With HSE, we obtain for Mo substituting for W in HfW2O8 [P-3m1] (1 in 6) a calculated widest gap near the Fermi level of 5.095 eV and a calculated gap between filled and empty levels of 5.095 eV.

Calculations on a neutral O interstitial in HfSnO4 [Cmmm] (48-atom cell) with r²SCAN+D3(BJ) yield a calculated widest gap near the Fermi level of 3.288 eV and a calculated gap between filled and empty levels of 3.288 eV.

Calculations on ZrSe3 [P21/m] with LC-ωPBE yield a calculated widest gap near the Fermi level of 5.424 eV and a calculated gap between filled and empty levels of 5.424 eV. As measured, ZrSe3 (P21/m) has an optical gap of 1.2 eV (ZrSe3 type, optical absorption).

Calculations on substitutional germanium on the sulfur site (site 2 of 3) in wurtzite-stannite Cu2CdSiS4 (1 in 16) with GGA-PBEsol yield a calculated widest gap near the Fermi level of 0.505 eV and a calculated gap between filled and empty levels of 0.017 eV. In experiments on undoped Cu2CdSiS4 (orthorhombic, Pmn21), the band gap is 2.45 eV.

Calculations on substitutional silicon on the nitrogen site (next to 3 Ga and 3 Y) in Y2Sc2GaN5 [R3m] (1 in 15) with HSE yield a calculated widest gap near the Fermi level of 0.802 eV and a calculated gap between filled and empty levels of 0.000 eV.

Calculations on substitutional zinc on the germanium site (site 2 of 2) in Ag4CdGe2S7 [Cc] (1 in 4) with EV93 yield a calculated widest gap near the Fermi level of 1.385 eV and a calculated gap between filled and empty levels of 0.000 eV.

With HSE, we obtain for CdZnSe2 [I-42d] a calculated widest gap near the Fermi level of 1.853 eV and a calculated gap between filled and empty levels of 1.853 eV. When CdZnSe2 (alloy, F-43m) is measured, the band gap is 2.1 eV (experimental value quoted from Adachi's 2009 compilation).

Calculations on substitutional phosphorus on the sulfur site (site 2 of 4) in Bi5SbS4Te5 [P3m1] (8.33% P) with MS1 yield a calculated widest gap near the Fermi level of 0.594 eV and a calculated gap between filled and empty levels of 0.000 eV.

With TASK, we obtain for N substituting for O in K3FeO2 [P41212] (1 in 8) (remark: doubtful) a calculated widest gap near the Fermi level of 0.739 eV.

Calculations on substitutional bromine on the oxygen site in lithium niobite (LiNbO2) (1 in 16) with HSE yield a calculated widest gap near the Fermi level of 0.703 eV and a calculated gap between filled and empty levels of 0.000 eV.

Calculations on a neutral S vacancy (6-fold site) in Ca3Y3AgS8 [R-3m] (30-atom cell) with HSE yield a calculated widest gap near the Fermi level of 1.256 eV and a calculated gap between filled and empty levels of 1.256 eV.

Calculations on a neutral indium vacancy (site 1 of 5) in ordered In0.625Al0.375As [Pm] (32-atom cell) with GGA-PBEsol yield a calculated widest gap near the Fermi level of 0.308 eV and a calculated gap between filled and empty levels of 0.000 eV.